First-principles data

Within r2SCAN+U, Sr2FeScO5 (Ima2) is found to have a bulk modulus of 120 GPa.
Within DFT-r2SCAN, KBaLaSiO5 (Ima2) is found to have a bulk modulus of 88 GPa.
Within r2SCAN+rVV10, Al2Os2Ru3FeMgSi7 (P-1, no. 2) is found to have a bulk modulus of 202 GPa.
intermetallic La2Rh (Pnma, no. 62) was studied in DFT-r2SCAN, where its bulk modulus equals 46 GPa.
In the lab, MgFe2O4 (spinel, Fd-3m) shows a bulk modulus of 170.5 GPa (300 K, powder XRD equation of state). MgFe2O4 (magnesium iron oxide) (P2/c, no. 13) was studied in DFT-r2SCAN, where its bulk modulus equals 183 GPa.
Within DFT-r2SCAN, KFe4B4 (potassium iron boride) (P42/n, no. 86) is found to have a bulk modulus of 140 GPa.
Within r2SCAN+rVV10, Co20TaSe42 (P-3) is found to have a bulk modulus of 62 GPa.
HfTiN2 (R-3m) was studied in DFT-r2SCAN, where its bulk modulus equals 274 GPa.
Within r2SCAN+rVV10, Ru2HfSi (Fm-3m) is found to have a bulk modulus of 253 GPa.
BaSrCdTe3 (Pnma) was studied in r2SCAN+rVV10, where its bulk modulus equals 34 GPa.
Cu8Bi7GeS16 (Pm, no. 6) was studied in DFT-r2SCAN, where its bulk modulus equals 55 GPa.
Within r2SCAN+rVV10, Rh4GaGeAs2 (P1) is found to have a bulk modulus of 97 GPa.
Within DFT-r2SCAN, ReAu5Bi6Sb6 (rhenium gold bismuth antimonide) (P-3, no. 147) is found to have a bulk modulus of 76 GPa.
Within DFT-r2SCAN, K2NiF4-type RuBa2O4 (I4/mmm, no. 139) is found to have a bulk modulus of 121 GPa.
Within r2SCAN+rVV10, Hg2CdZnSe4 (mercury cadmium zinc selenide) (I-4, no. 82) is found to have a bulk modulus of 57 GPa.
Within DFT-r2SCAN, Hf7SnO16 (hafnium tin oxide) (P1, no. 1) is found to have a bulk modulus of 203 GPa.